DFT results

| Formula | Symmetry | Case | Method | Remark | Largest spin moment on one atom [μB] | measured |
|---|---|---|---|---|---|---|
| Ni₃Cl₅Br | #8 | - | PBEsol | - | 1.456 | - |
| BaSrSbVO6 | F-43m | - | PBEsol | - | 1.778 | - |
| MoPtS₃Se | #6 | 2D sheet, 2 layers thick | optB88-vdW | - | 0.001 | - |
| Zr4CrN5 | Immm | - | HSE06 | - | 2.745 | - |
| cubic SrTiO3 | Pm-3m | neutral Sr vacancy, 40-atom cell | RPBE | - | 0.000 | - |
| NaCrSe₂(11-20) | #166 | 5.5 Å thick layer | r2SCAN | - | 3.441 | - |
| 2H-BaCoO₃ | - | - | HSE06 | - | 0.925 | ordered moment = 0.53 μB (hexagonal, chains of face-sharing CoO6 octahedra, for Co, neutron powder diffraction) |
| ice VIII (H₂O) | #141 | nitrogen at the oxygen position (N_O), with 25% nitrogen | PBE+D3(BJ) | doubtful | 0.594 | - |